AuF2 [No. 71]
functional: r2SCAN meta-GGA
cell volume per atom: 16.3 Å³ per atom

Rh5Co3 [No. 38]
functional: r2SCAN meta-GGA
cell volume per atom: 12.9 Å³ per atom

SnAuV5Nb [No. 25]
functional: r2SCAN meta-GGA
cell volume per atom: 15.8 Å³ per atom

Y2Ca3Sb4 [No. 2]
functional: r2SCAN meta-GGA
cell volume per atom: 30.1 Å³ per atom

VTi2O5 [No. 9]
functional: HSE06 hybrid DFT
cell volume per atom: 10.6 Å³ per atom

GeAsSe [No. 52], no spin
functional: r2SCAN+rVV10
cell volume per atom: 25.7 Å³ per atom
measured: GeAsSe (Pnna): volume 24.94 Å³/atom (diffraction)

Tl2MoO6 [Pbcn]
functional: r2SCAN meta-GGA
cell volume per atom: 13.5 Å³ per atom

Sr3Y2Sb4 [P-3m1]
functional: r2SCAN meta-GGA
cell volume per atom: 38.3 Å³ per atom

YSm2LiTe5 [No. 12]
functional: r2SCAN meta-GGA
cell volume per atom: 33.5 Å³ per atom

Mn3Si [No. 225]
functional: r2SCAN meta-GGA
cell volume per atom: 11.2 Å³ per atom
measured: volume 11.67 Å³/atom (diffraction)

VTi4Mg2LiN8 [No. 115]
functional: DFT (PBEsol)
cell volume per atom: 9.2 Å³ per atom

MgCo2O3 [Cmmm]
functional: r2SCAN+U
cell volume per atom: 9.6 Å³ per atom

CaSiO2 [P-1]
functional: r2SCAN meta-GGA
cell volume per atom: 13.6 Å³ per atom

Hg6Ti2VS6 [R-3]
functional: r2SCAN meta-GGA
cell volume per atom: 22.7 Å³ per atom

Zr3PbO2 [No. 7]
functional: r2SCAN+rVV10
cell volume per atom: 17.3 Å³ per atom

TaNb7Mn16Sn8 [F-43m]
functional: r2SCAN meta-GGA
cell volume per atom: 16.9 Å³ per atom

In2TeS2 [I41md]
functional: r2SCAN+rVV10
cell volume per atom: 31.0 Å³ per atom

Mg3VO4 [Pm-3m]
functional: r2SCAN+U
cell volume per atom: 9.6 Å³ per atom

Bi3GdO6 [No. 111]
functional: r2SCAN+rVV10
cell volume per atom: 16.9 Å³ per atom

SnSiO4 [No. 4]
functional: r2SCAN+rVV10
cell volume per atom: 12.0 Å³ per atom

Ga6CrTi11 [No. 162]
functional: r2SCAN meta-GGA
cell volume per atom: 15.8 Å³ per atom

Sc2Ge3N6 [No. 11], no spin
functional: r2SCAN meta-GGA
cell volume per atom: 12.2 Å³ per atom

V2SiSe5 [No. 11]
functional: r2SCAN meta-GGA
cell volume per atom: 22.4 Å³ per atom

Ba2SrFeN3 [R-3]
functional: r2SCAN meta-GGA
cell volume per atom: 21.4 Å³ per atom